Calculated properties

When CoSnO₃ (R-3, No. 148) is calculated with r2SCAN+rVV10, the volume is 11.2 Å³/atom. We ran DFT (PBEsol) on HfZr₂SiC₄ (P3m1, No. 156) (+0.75% biaxial strain in the (11-20) plane) and found that its volume is 14.7 Å³/atom. When YRu₂GeP (I4mm, No. 107) is calculated with DFT (PBEsol), the volume is 16.3 Å³/atom. When Al₅P₄As (R3m, No. 160) is calculated with DFT (r2SCAN), the volume is 21.0 Å³/atom. We ran EAM (force field) on TiAl₃ (P4/mmm, No. 123) and found that its volume is 17.0 Å³/atom. When Cd₂ZnS₂Te (I-4m2, No. 119) is calculated with DFT (PBEsol), the volume is 25.5 Å³/atom. When TiPt₆Pd (P4/mmm, No. 123) (at 5 GPa) is calculated with PET-OMAD-S (machine-learned potential), the volume is 14.5 Å³/atom. We ran HSE12s+SOC on Ta₂Ru₃Al (P4/mmm, No. 123) and found that its volume is 14.7 Å³/atom. We ran PET-OMAD-S (machine-learned potential) on rhombohedral BaTiO₃ (R3m, No. 160) and found that its volume is 12.8 Å³/atom. In the lab, it shows a volume of 12.85 Å³/atom (diffraction). We ran PET-OMat-S (machine-learned potential) on Mg2Cd2Zn2TeSe5 (Pm) and found that its volume is 27.9 Å³/atom. We ran hybrid DFT (HSE06) on ZrPtCuSn (F-43m, No. 216) and found that its volume is 17.4 Å³/atom. When Li₂UO₄ (I4/mmm, No. 139) is calculated with HISS+SOC, the volume is 13.6 Å³/atom. In experiments on Li2UO4 (Pnma), the volume is 11.73 Å³/atom (diffraction). When PdSe2 (Pa-3) is calculated with PET-OMAD-S (machine-learned potential), the volume is 19.4 Å³/atom. As measured, PdSe2 (Pbca) has a volume of 21.20 Å³/atom (diffraction). We ran DFT (PBEsol) on RbLaO₂ (P6₃/mmc, No. 194) and found that its volume is 19.3 Å³/atom. Experimentally, RbLaO2 (R-3m) has a volume of 19.82 Å³/atom (diffraction). We ran PET-MAD-S 1.6 (machine-learned potential) on ScNb2Si2 (P4/mbm) and found that its volume is 16.5 Å³/atom. When calcite CaCO₃ (R-3c, No. 167) (+1.5% biaxial strain in the (10-10) plane) is calculated with PET-MAD-S 1.6 (machine-learned potential), the volume is 12.5 Å³/atom. Experiment gives unstrained CaCO3 (R-3c) a volume of 12.14 Å³/atom (diffraction). When MgZnTe₂ (P-4m2, No. 115) (+1.2% uniaxial strain along [001]) is calculated with DFT (r2SCAN), the volume is 31.2 Å³/atom. We ran optPBE-vdW on HfTa2V3C3 (P3m1) and found that its volume is 12.9 Å³/atom. When Cd₄Zn₃S₅Te₂ (R3m, No. 160) (-1% biaxial strain in the (0001) plane) is calculated with DFT (PBEsol), the volume is 24.3 Å³/atom. When Au₂S (Pn-3m, No. 224) is calculated with CHGNet 0.3.0 (machine-learned potential), the volume is 26.0 Å³/atom. When it is measured, the volume is 21.09 Å³/atom (diffraction). When TlHCl (I4/mmm, No. 139) is calculated with WC, the volume is 28.1 Å³/atom. When Zn2SnO4 (Imma) is calculated with DFT (PBEsol), the volume is 11.6 Å³/atom. We ran PET-OMat-S (machine-learned potential) on Nb3CuAg (I4mm) and found that its volume is 17.0 Å³/atom. We ran PET-OMAD-S (machine-learned potential) on CaMg₃Se₄ (Pm-3m, No. 221) and found that its volume is 21.7 Å³/atom. We ran PET-OMat-S (machine-learned potential) on 4H-Ge (-0.8% uniaxial strain along [11-20]) and found that its volume is 23.8 Å³/atom. In the lab, unstrained Ge (Fd-3m) shows a volume of 22.63 Å³/atom (298 K, diffraction). When FePb (Cmmm) is calculated with SevenNet-l3i5 (machine-learned potential), the volume is 20.1 Å³/atom. We ran hybrid DFT (HSE06) on γ-Si3N4 (Fd-3m) (+1% biaxial strain in the (111) plane) and found that its volume is 8.3 Å³/atom. As measured, unstrained Si3N4 (P63/m) has a volume of 10.39 Å³/atom (150 K, diffraction). When LiYCl₄ (C2/m, No. 12) (-1% uniaxial strain along [010]) is calculated with HSE06+D3, the volume is 25.7 Å³/atom. When FeCoTe2 (P-3m1) is calculated with hybrid DFT (HSE06), the volume is 17.6 Å³/atom. We ran DFT (PBEsol) on B2 RhAl (Pm-3m) and found that its volume is 13.1 Å³/atom. We ran optB88-vdW on BaAg₂SiSe₂S₂ (Fmm2, No. 42) and found that its volume is 25.3 Å³/atom. When Ag2CdPbSe2Te2 (Fmm2) is calculated with hybrid DFT (HSE06), the volume is 31.8 Å³/atom.